Simulation summary

At the optB88-vdW level, K₂CuAs in Cmcm shows a computed band-gap energy of 1.24 eV.

At the DFT (PBEsol) level, Hg₃Zn₂SeTe₄ in R3m (-0.5% isotropic strain within the (0001) plane) shows a computed band-gap energy of 0.00 eV.

According to DFT (PBE), a 2D sheet of Sc₂C₂IBr (in the unit cell of Y₂C₂IBr) has a computed band-gap energy of 0.00 eV.

According to DFT (PBE), Ga2AlInS6 in Cm has a computed band-gap energy of 1.00 eV.

Experiment gives NaNbO3 (Pbcm) a band gap of 3.78 eV (295 K, spectroscopic ellipsometry). According to DFT (PBE), NaNbO₃ in R3c has a computed band-gap energy of 2.85 eV.

According to WC, KCu₂Se₂ in I4/mmm has a computed band-gap energy of 0.00 eV.

Experimentally, Sb2O3 (Fd-3m) has a band gap of 4.2 eV (senarmontite). At the HSE06@PBE level, cubic Sb₂O₃ shows a computed band-gap energy of 4.05 eV.

According to DFT (PBE), Sr6SiGeO2 in Pmma (Pmma order with 33% unlike pairs) has a computed band-gap energy of 0.22 eV.

In the lab, MgGeO3 (Pbca) at ambient pressure shows an optical gap of 5.68 eV (polycrystal, 295 K, diffuse reflectance). According to DFT (PBEsol), ilmenite-type MgGeO3 in R-3 (at 1.5 GPa) has a computed band-gap energy of 3.99 eV.

According to PBE+D3(BJ), SnMoS4 in P-6m2 (remark: doubtful: the gap is so narrow that the bands may be crossed or inverted) has a computed band-gap energy of 0.11 eV.

In experiments on unstrained SbI3 (R-3), the band gap is 2.2 eV. At the r²SCAN+D3(BJ) level, SbI3 in P63 (-1.2% uniaxial strain along [11-20]) shows a computed band-gap energy of 1.87 eV.

At the DFT (PBEsol) level, ZrW₂TiSi₄ in Pm (+0.75% isotropic strain within the (001) plane) shows a computed band-gap energy of 0.00 eV.

According to PBE0@PBE, GaAlN₂ in Cm (+1% isotropic strain within the (100) plane) has a computed band-gap energy of 4.82 eV.

According to DFT (PBE), CuGe₃SSe₃ in R3m has a computed band-gap energy of 0.00 eV.

At the r²SCANh level, AlBN₂ in P3m1 shows a computed band-gap energy of 5.54 eV.

Experimentally, MgSiP2 (chalcopyrite, I-42d) has a band gap of 2.03 eV. At the HSE06@PBE level, MgSiP₂ in Pna2₁ shows a computed band-gap energy of 2.54 eV.

In experiments on ZnSe0.5Te0.5 (alloy, F-43m), the band gap is 2.3 eV. According to HSE06@PBE, Zn₂SeTe in Pmc2₁ (Pm-type order, 67% pairs of dissimilar atoms) has a computed band-gap energy of 2.02 eV.

At the GW (G0W0@PBE) level, InGa₂N₃ in I-4m2 (+1% strain applied along the [001] axis) shows a computed band-gap energy of 1.41 eV.

According to HSE06 hybrid DFT, Sn3Si4Ge7 in R3m (+1.5% biaxial strain in the (0001) plane, other dimensions held) has a computed band-gap energy of 0.00 eV.

At the DFT (PBEsol) level, SrCaSn₂O₆ in I-42m shows a computed band-gap energy of 1.72 eV.

When unstrained TiO2 (rutile, P42/mnm) is measured, the band gap is 3.0 eV (direct). According to DFT (PBEsol), rutile TiO₂ in P4₂/mnm (-1.5% isotropic strain within the (001) plane) has a computed band-gap energy of 1.87 eV.

Measurements on unstrained CaS (Fm-3m) find a band gap of 4.5 eV. According to GW (G0W0@LDA), rock-salt CaS in Fm-3m (+1.5% biaxial strain in the (001) plane, other dimensions held) has a computed band-gap energy of 4.32 eV.

At the optB88-vdW level, CaCdPF in P4/nmm shows a computed band-gap energy of 1.31 eV.

At the HSEsol level, Sc₂InN₃ in P-3m1 shows a computed band-gap energy of 1.46 eV.